1. InAl3P2SbAs (No. 38), under 1.5 GPa pressure: SG4 (remark: without LO-TO splitting) highest optical phonon frequency at Γ 408 1/cm
2. D0a TaNi3: DFT (PBEsol) (remark: without LO-TO splitting) highest optical phonon frequency at Γ 270 1/cm
3. ZrCo2P2 (No. 139): MACE-MPA-0 (machine-learned potential) (remark: without LO-TO splitting) highest optical phonon frequency at Γ 410 1/cm
4. cubic gallium nitride, +1.2% biaxial strain parallel to (110): PBEsol+D3(BJ) (remark: without LO-TO splitting) highest optical phonon frequency at Γ 540 1/cm [observed: unstrained GaN (F-43m): highest zone-centre phonon 552 cm⁻¹]
5. CuIn4Sb4S (R3m), on the lattice of CdIn4Sb4S: DFT (PBEsol) (remark: without LO-TO splitting) highest optical phonon frequency at Γ 288 1/cm
6. BaCaAg2As2 (No. 164), -1% biaxial strain parallel to (11-20): BEEF-vdW (remark: without LO-TO splitting) highest optical phonon frequency at Γ 185 1/cm
7. Sc3In3GaN7 (R3m), -0.5% biaxial strain in the (0001) plane: DFT (r2SCAN) (remark: without LO-TO splitting) highest optical phonon frequency at Γ 664 1/cm
8. KAuC2 (No. 131), +2.4% biaxial strain parallel to (001): DFT (PBEsol) (remark: without LO-TO splitting) highest optical phonon frequency at Γ 1923 1/cm [observed: unstrained KAuC2 (P4/mmm): highest zone-centre phonon 1997 cm⁻¹ (powder, Raman)]